Formula & Space group & Case & experiment & Functional & Remark & ω_max(Γ) [cm⁻¹] \\
\hline
Mg2Si & Fm-3m & -1.2% uniaxial strain along [001] & unstrained Mg2Si (Fm-3m): highest zone-centre phonon 267 cm⁻¹ (at 300 K) & PBEsol & without LO-TO splitting & 286 \\
AuTlBr4 & C2/m & -0.75% biaxial strain in the (010) plane & - & r2SCAN+rVV10 & without LO-TO splitting & 243 \\
Cd3GeI8 & R-3m & +0.5% biaxial strain in the (0001) plane & - & r2SCAN+rVV10 & without LO-TO splitting & 151 \\
Ti2SnS5Te & P1 & - & - & r2SCAN+D3(BJ) & without LO-TO splitting & 371 \\
BaCdH2O2At2 & Cm & - & - & PBEsol & without LO-TO splitting & 3575 \\
Zr2Ir & I4/mcm & +3% shear strain between [100] and [001] & - & PET-OMat-S (machine-learned potential) & without LO-TO splitting & 193 \\
V3C2N & Immm & +0.5% biaxial strain in the (001) plane & - & MACE-MPA-0 (machine-learned potential) & without LO-TO splitting & 670 \\
BiGa2Al3As6 & P3m1 & - & - & PBEsol & without LO-TO splitting & 353 \\
SnS2 & Fd-3m & -1.2% uniaxial strain along [001] & unstrained SnS2 (P-3m1): highest zone-centre phonon 339 cm⁻¹ (single crystal, room-temperature far-infrared reflectivity) & HSE06 & without LO-TO splitting & 328 \\
ordered Cs0.5K0.5Br & R-3m & - & - & BLYP+D3 & without LO-TO splitting & 126 \\
BiVO4 & I41/a & on the lattice of InVO4 & unstrained BiVO4 (monoclinic scheelite (clinobisvanite), C2/c): highest zone-centre phonon 826 cm⁻¹ (powder, Raman spectroscopy) & HSE06 & without LO-TO splitting & 925 \\
SrPtTeO6 & P312 & - & - & r²SCAN & without LO-TO splitting & 676 \\
Gd2MnCo2 & Immm & - & - & MACE-MPA-0 (machine-learned potential) & not the ground state; without LO-TO splitting & 202 \\
PtGe2 & Fm-3m & on the lattice of PtSn2 & - & MACE-MPA-0 (machine-learned potential) & without LO-TO splitting & 92 \\
HgSiF6 & R-3 & on the lattice of HgGeF6 & - & vdW-DF2 & without LO-TO splitting & 609 \\
NaAgLiSb & P63mc & - & - & WC & without LO-TO splitting & 354 \\